Relaxed structures from a DFT study of interstitial Fe in GaAs (F-43m)

They can include metastable forms and reference structures, such as a clean host or a free molecule. Learned potentials proposed many of the starting structures, and made any amorphous part.

A periodic cell (As27FeGa27, charge +2, atomic moments summing to 3.6 μB), relaxed in r2SCAN:
55
Lattice="-8.502 0 8.502 0 8.502 8.502 -8.502 8.502 0" pbc="T T T"
Ga -2.834 2.804 0.116
Ga -5.74 5.721 0.086
Ga -8.461 8.45 0.063
Ga -8.431 5.722 2.78
Ga -5.725 8.432 2.799
Ga -5.652 2.8 2.867
Ga -2.834 5.615 2.871
Ga -11.328 8.475 2.871
Ga -8.51 11.293 2.874
As -4.242 4.204 4.279
As -7.071 7.05 4.305
As -9.92 9.883 4.282
Ga -8.406 2.806 5.688
Ga -5.648 5.613 5.688
Ga -11.333 5.712 5.693
Ga -2.827 8.362 5.699
Ga -14.154 8.477 5.696
Ga -8.51 8.476 5.689
Ga -11.333 11.296 5.694
Ga -5.745 11.307 5.699
Ga -8.508 14.117 5.7
As -7.066 4.228 7.129
As -4.26 7.026 7.129
As -9.897 7.054 7.127
As -12.745 9.883 7.107
As -7.089 9.865 7.125
As -9.918 12.708 7.107
Ga -8.491 5.634 8.535
Ga -11.334 8.478 8.515
Ga -5.666 8.458 8.531
Ga -14.15 11.295 8.516
Ga -8.511 11.303 8.516
Ga -11.327 14.114 8.519
As -7.082 7.052 9.946
As -15.586 9.913 9.94
As -9.898 9.864 9.938
As -12.764 12.729 9.941
As -7.08 12.691 9.942
As -9.944 15.56 9.931
As -9.896 4.227 9.959
As -12.72 7.052 9.951
As -4.259 9.864 9.956
Ga -11.319 11.312 11.278
Ga -8.494 8.458 11.364
Ga -14.176 14.14 11.357
As -9.899 7.027 12.767
As -12.743 9.841 12.781
As -7.068 9.868 12.765
As -15.592 12.728 12.766
As -9.867 12.729 12.757
As -12.764 15.557 12.764
Fe -11.365 11.352 14.157
As -9.927 9.876 15.601
As -15.597 15.563 15.584
As -12.767 12.725 15.659

A periodic cell (As27FeGa27, charge +1, atomic moments summing to 2.9 μB), relaxed in r2SCAN:
55
Lattice="-8.502 0 8.502 0 8.502 8.502 -8.502 8.502 0" pbc="T T T"
Ga -2.837 0.026 2.837
Ga -5.653 2.841 2.832
Ga -8.471 5.72 2.853
As -4.227 4.265 4.228
As -9.906 9.94 4.236
As -7.052 7.09 4.257
Ga -2.834 2.839 5.649
Ga -8.523 8.491 5.637
Ga -5.659 0.023 5.656
Ga -8.478 2.839 5.666
Ga -5.65 5.646 5.66
Ga -11.347 5.703 5.663
As -7.019 9.852 7.022
As -7.08 4.266 7.086
As -9.918 7.105 7.088
As -4.245 7.089 7.063
As -12.748 9.941 7.067
As -9.89 12.757 7.055
Ga -8.372 11.303 8.363
Ga -8.476 0.025 8.479
Ga -5.663 2.838 8.481
Ga -11.322 2.857 8.492
Ga -14.159 5.7 8.472
Ga -8.495 5.689 8.495
Ga -2.837 5.705 8.478
Ga -5.633 8.492 8.525
Ga -11.327 8.552 8.487
As -9.906 4.27 9.907
As -12.728 7.103 9.894
As -7.085 7.105 9.918
As -15.578 9.939 9.909
As -4.234 9.941 9.91
As -9.9 10.001 9.905
Fe -9.874 12.671 9.931
As -12.764 12.762 9.922
As -7.06 12.755 9.891
As -9.907 15.63 9.909
Ga -8.493 2.856 11.32
Ga -11.318 5.689 11.316
Ga -5.665 5.701 11.344
Ga -14.172 8.493 11.291
Ga -8.486 8.549 11.326
Ga -11.44 11.316 11.434
As -9.895 7.103 12.728
As -7.068 9.942 12.747
As -15.575 12.767 12.741
As -12.747 15.614 12.746
As -12.781 9.859 12.787
As -9.924 12.758 12.768
Ga -8.472 5.7 14.151
Ga -11.288 8.493 14.177
Ga -14.154 11.365 14.155
As -9.905 9.941 15.583
As -12.741 12.771 15.578
As -15.573 15.614 15.571
